DFT results

rSCAN predicts that the Ni-Pt compound NiPt in Imm2 has a magnetic moment of 0.60 Bohr magnetons per atom. Measurements on Ni0.5Pt0.5 (alloy, Fm-3m) find a saturation moment per atom of 0.22 μB (average moment per atom).